Simulation summary

orthorhombic Tl3BiTeS2 (No. 19) / r²SCAN+rVV10 / magnetic moment per atom 0.0 μ_B/atom
tetragonal LuPt3B (No. 99) / r2SCAN / cell volume per atom 16 Å^3/atom
chalcopyrite CuInSe2 (I-42d) / HSE06 / calculated minimum direct energy gap 0.78 eV; vs experiment: band gap = 1.0 eV (chalcopyrite, 298 K)
MoSe2 with 10% WSe2, doped with 10^20.65 cm⁻³ Ta, grown at 1100 °C with anion share 0.75 / VASP (PBEsol with hybrid band edges) / log10 of the free hole concentration p in cm⁻³ 20.65 / thermal ionisation energy of the acceptor 0.162 eV / log10 of the solid solubility limit in atoms/cm³ 20.74 / dopant supersaturation -0.0600 eV
tetragonal CsPbI3 (No. 123) / r²SCAN+rVV10 / cell volume per atom 45 Å^3/atom; vs experiment: CsPbI3 (Pnma): volume = 47.46 Å³/atom (295 K, diffraction)
L12 NiPt3 (Pm-3m) / PBE / magnetic moment per atom 0.0 μ_B/atom
Na2SnTe2 (Pnma) / r²SCAN+rVV10 / E_f -0.7 eV per atom
cubic LaThNi4 (No. 216) / r2SCAN / E_f -0.3 eV per atom